DFT results

LiMnO2 [P-1], ε_biax = -4.5% in the (001) plane, all other strains zero by DFT-PBE -> hole effective mass m_h* harmonically averaged over directions 2.037 m_e, largest on-site spin moment 3.398 μ_B, strain energy 41.28 meV per atom, mean in-plane stress σ_∥ (positive = tensile) -16.35 GPa [measured: LiMnO2 (Pmmn): ordered moment = 3.69 μB (for Mn, at 11 K, by neutron diffraction, on a powder)]